DFT results

Li2InGaO4 (space group I-4), at 12 GPa; DFT (r2SCAN); lowest optical phonon at the zone centre (negative if imaginary): 141.9 cm⁻¹
rock-salt magnesium telluride; CAM-B3LYP; calculated band gap: 3.4 eV; vs measured: MgTe (phase not stated): band gap = 3.49 eV
Al3As2Bi (space group Imm2); N12; elastic Debye temperature: 304.8 K
KYTe2 (space group P-3m1); DFT (r2SCAN); mean electron mass: 0.60 m_e
CaRu2SiGe (space group I4mm); DFT-PBEsol (remark: without LO-TO splitting); top optical phonon: 398 cm-1
SrAg5 (space group F-43m); mBEEF; volume: 21 Å³/atom; vs measured: SrAg5 (P6/mmm): volume = 21.29 Å³/atom (diffraction)
Hg3Zn3Se3STe2 (space group Cm); PET-OMat-S (machine-learned potential); energy of formation: -0.4 eV/atom
Ga2Te2BrI (space group Cm), same cell size and shape as Al2Te2BrI; HSE06+D3; mean distance to the nearest neighbour: 2.491 Å; mean distance from the Ga site to its first shell of neighbours: 2.562 Å
Zn3In2Te2 (space group R-3m); SevenNet-0 (machine-learned potential) (remark: doubtful: it relaxed to a cell whose proportions differ from the given one's by over 8%); bulk modulus: 28 GPa
zinc germanium diarsenide (space group R3m); DFT-PBEsol; density of states within about 0.2 eV of the Fermi level: 0.159 states/eV per atom; mean Fermi velocity: 4.843 10⁵ m/s
NaPSe2 (space group R-3m); DFT (LDA); volume: 21 Å³/atom
SbGa3Se4Te2 (space group Cm); r²SCAN+SOC (remark: doubtful: it includes the strain energy of another functional's geometry); energy of formation: -0.4 eV/atom
Cd2HgZnSeS3 (space group Pmm2); DFT-PBEsol (remark: doubtful); mean electronic relative permittivity: 7.945; long-wavelength refractive index (mean over directions): 2.819
Rb2InScS4 (space group P-3m1); DFT (r2SCAN) (remark: doubtful); hole mass (harmonic mean over directions): 0.627 m_e
HfRuPdGa (space group I-4m2); DFT (LDA); density of states within about 0.2 eV of the Fermi level: 0.279 states/eV per atom; mean Fermi velocity: 6.666 10⁵ m/s
GaBrI2 (space group Cm); rVV10; calculated band gap: 1.4 eV
LaNaSeTe (space group R-3m); SevenNet-l3i5 (machine-learned potential) (remark: without LO-TO splitting); top optical phonon: 171 cm-1
MgInIBrCl (space group Pmmm); DFT (r2SCAN) (remark: doubtful: the cell and its end members may not have kept one structure); energy of mixing from MgInBr2Cl and MgInI2Cl in the P4/mmm structure: 4.458 meV/atom
TiMo2VSi4 (space group Pmm2); DFT-PBEsol; volume: 14 Å³/atom
ordered Mg0.25Zn0.75Se (space group P-43m); DFT-PBEsol; volume: 23 Å³/atom
Sr2C3 (space group Pnnm); GLLB-SC; calculated smallest direct gap: 3.169 eV
ordered Sn0.625Si0.375 (space group P-43m); optB86b-vdW; calculated band gap: 0.0 eV
Ba4Si2SeS7 (space group P1); DFT (r2SCAN); volume: 28 Å³/atom
Ti2MnIr2CuGa2 (space group P-4m2); vdW-DF-cx; density of states within about 0.2 eV of the Fermi level: 0.314 states/eV per atom
TiO3 (space group Cmcm); rev-vdW-DF2 (remark: doubtful); hole mass (harmonic mean over directions): 3.441 m_e
AgAlO2 (space group Pna21), +1.5% uniaxial strain along [001]; DFT (r2SCAN); energy relative to the unstrained cell: 1.037 meV/atom; uniaxial stress, positive in tension: 1.810 GPa
TiAg2 (space group P4/nmm); PET-MAD-S 1.6 (machine-learned potential); lowest optical phonon at the zone centre (negative if imaginary): 69.19 cm⁻¹
arsenic sulfoiodide (space group C2/m), same cell size and shape as SbSI; DSH; calculated band gap: 2.0 eV
TaNi5Al4 (space group P4/mmm); HSEsol; volume: 12 Å³/atom
Ga8PAs3Sb4 (space group R3m); DFT-PBEsol; volume: 25 Å³/atom
alpha-SnS (space group Pnma), +2.4% biaxial strain in the (010) plane, other dimensions held; hybrid DFT (HSE06); calculated band gap: 1.6 eV; vs measured: unstrained SnS (Pnma): band gap = 1.08 eV (300 K, optical absorption)
cubic perovskite calcium zirconium trioxide; DFT (LDA) (remark: without LO-TO splitting); top optical phonon: 638 cm-1